Computed values

F3La6N5 [R-3m, #166] by DFT-r2SCAN → D_calc 6.31 g/cm^3, cohesion energy 5.86 eV atom⁻¹
cesium manganese hafnium fluoride (CsMnHfF7) [Amm2, #38] by r2SCAN+U → volume 15.8 Å^3/atom
ArW2Te4 [P-3m1] by r2SCAN+rVV10 → volume 27.4 Å^3/atom
ClPd3Se5 [P-1, #2] by DFT-HSE06 → calculated bandgap 1.33 eV
NbRh intermetallic [P2/m, #10] by DFT-r2SCAN → formation energy -0.43 eV atom⁻¹
magnesium hafnium titanium oxide (Mg2HfTiO6) [R3, #146] by r2SCANh → calculated bandgap 5.07 eV
germanium disulfide [I-42d, #122] by DFT-r2SCAN → volume 24.2 Å^3/atom; vs expt.: volume = 22.88 Å³/atom (diffraction)
Ag2NO3 [I-42m, #121] by DFT-HSE06 → calculated E_g^dir 2.22 eV
AsLiSe [P21/m, #11] by DFT-r2SCAN → calculated bandgap 0.00 eV
PtIrF8 [P21] by DFT-PBE → D_calc 5.13 g/cm^3, decomposition energy (negative if stable) 36 meV atom⁻¹, cohesion energy 3.54 eV atom⁻¹
cesium platinum oxide (CsPt2O3) [P-3m1, #164] by r2SCAN+rVV10 → net magnetic moment μ 0.00 μ_B/atom
cesium rhodium gold arsenide (CsRhAuAs) [P4/nmm, #129] by DFT-PBE → D_calc 7.73 g/cm^3, decomposition energy (negative if stable) 38 meV atom⁻¹, cohesion energy 3.57 eV atom⁻¹, N(E_F) 0.30 per eV per atom
lithium iron(III) pyrophosphate [P21, #4] by r2SCAN+U → volume 11.7 Å^3/atom; vs expt.: volume = 11.51 Å³/atom (diffraction)
I-copper tungsten sulfide, compare: mixture by LDA against the same mixture → LDA energy relative to the mixture of competing phases 101 meV atom⁻¹
cadmium nickel cobalt selenide (Cd4Ni3Co2Se9) [C2, #5] by DFT-r2SCAN → formation energy -0.45 eV atom⁻¹
AuBaFTe [P4/nmm, #129] by DFT-r2SCAN → r2SCAN electronic dielectric constant 7.41
K2LiYBi2 intermetallic [Pmc21, #26] by DFT-HSE06 → calculated E_g^dir 1.85 eV
strontium magnesium cadmium phosphide (SrMgCdP2) [P3m1, #156] by r2SCANh → formation energy -0.98 eV atom⁻¹
FrCs3Cl4 [Im-3m] by DFT-r2SCAN → r2SCAN electronic dielectric constant 2.81
rubidium calcium hafnium fluoride (RbCaHfF7) [Cmcm, #63] by DFT-HSE06 → calculated E_g^dir 8.98 eV
HO4V2 [P21/m, #11] by r2SCAN+U → volume 9.2 Å^3/atom
As2Ru3Sc3Si [P-62m, #189] by DFT-r2SCAN → G-modulus 96.5 GPa, tensile modulus 243 GPa
gold indium selenide (AuInSe2) [Pccm, #49] by DFT-HSE06 → calculated bandgap 1.83 eV
Na2SrSn intermetallic [F-43m, #216] by DFT-r2SCAN → calculated bandgap 0.27 eV